{"compound": "rhombohedral CdHg3Te4", "space_group": "R3m", "system": "at p = 0.5 GPa", "method": "r2SCAN+D3(BJ)", "calculated band gap Eg [eV]": 0.00}
{"compound": "trigonal MoPt2Au2", "space_group": "P-3m1", "system": "+1% axial strain in the [1-100] direction", "method": "HISS", "calculated band gap Eg [eV]": 0.00}
{"compound": "cubic NbIrCuAl", "space_group": "F-43m", "method": "HISS", "calculated band gap Eg [eV]": 0.70}
{"compound": "monoclinic Ba3SrAu2O4Br2", "space_group": "Cm", "method": "DD-r2SCANH+SOC", "calculated band gap Eg [eV]": 4.46}
{"compound": "monoclinic Ac3LuO4Se2", "space_group": "Cm", "method": "HSE12s", "calculated band gap Eg [eV]": 3.10}
{"compound": "WRuN", "space_group": "P2/m", "method": "r2SCAN+SOC", "calculated band gap Eg [eV]": 0.00}
{"compound": "tetragonal PbTa2O6 (lead metatantalate)", "space_group": "P4/mmm", "system": "+0.75% axial strain in the [001] direction", "method": "r2SCAN0", "calculated band gap Eg [eV]": 4.33}
{"compound": "rhombohedral SrCO3 (strontium carbonate)", "space_group": "R3m", "system": "+2% axial strain in the [1-100] direction", "method": "HSE06 hybrid DFT", "calculated band gap Eg [eV]": 6.27}
{"compound": "cubic HfSiO4 (hafnium silicate)", "space_group": "F-43m", "method": "r2SCANh", "calculated band gap Eg [eV]": 6.17, "experimental value": "HfSiO4 (amorphous): band gap = 6.0 eV"}
{"compound": "tetragonal Li4BaN2", "space_group": "I4_1/amd", "method": "DFT (PBEsol)", "calculated band gap Eg [eV]": 0.69}
{"compound": "SnMg3O4", "space_group": "P-4m2", "method": "HSE06 hybrid DFT", "calculated band gap Eg [eV]": 0.56}
{"compound": "GaAl3N4", "space_group": "P3m1", "method": "DSH", "calculated band gap Eg [eV]": 5.38, "experimental value": "Al0.75Ga0.25N (alloy, wurtzite, P63mc): band gap = 5.25 eV (film, 300 K, deep-UV photoluminescence)"}
{"compound": "Si2SSe3", "space_group": "C2", "method": "HSE06 hybrid DFT", "calculated band gap Eg [eV]": 3.48}
{"compound": "tetragonal TaMo7", "space_group": "I4/mmm", "method": "WC", "calculated band gap Eg [eV]": 0.00}
{"compound": "hexagonal Sr2ZnCuAs2", "space_group": "P-6m2", "method": "BLYP", "calculated band gap Eg [eV]": 0.00}
{"compound": "monoclinic Rb2I2BrCl", "space_group": "Cm", "system": "1:1 superlattice", "method": "N12", "calculated band gap Eg [eV]": 1.93}
{"compound": "orthorhombic ScGa2N3", "space_group": "Imm2", "method": "HSE06 hybrid DFT", "calculated band gap Eg [eV]": 3.63}
{"compound": "GaAl2N3", "space_group": "P4/nmm", "method": "MS2", "calculated band gap Eg [eV]": 2.69, "experimental value": "GaAl2N3 (alloy, P63mc): band gap = 4.87 eV (film, optical transmittance and reflectance)"}
{"compound": "monoclinic Ca3YPt4Cd2", "space_group": "C2", "method": "HSE06 hybrid DFT", "calculated band gap Eg [eV]": 0.00}
{"compound": "tetragonal HfCu4Al3", "space_group": "P4/mmm", "method": "MS-B86bl", "calculated band gap Eg [eV]": 0.00}
{"compound": "rhombohedral TlAsSe2", "space_group": "R3m", "system": "in the TlAsTe2 lattice", "method": "HSE06 hybrid DFT", "calculated band gap Eg [eV]": 0.84}
{"compound": "Ta3Rh5", "space_group": "Cmmm", "system": "-0.8% biaxial strain in the (001) plane", "method": "HSE06 hybrid DFT", "calculated band gap Eg [eV]": 0.00}
{"compound": "tetragonal MgMnNi4Au2N2", "space_group": "I4/mmm", "system": "-3% equibiaxial strain in (100)", "method": "PBEsol+DMFT", "remark": "not the ground state", "calculated band gap Eg [eV]": 0.00}
{"compound": "trigonal SrCa2F6", "space_group": "P-31m", "system": "-0.8% equibiaxial strain in (0001)", "method": "HISS", "calculated band gap Eg [eV]": 10.06}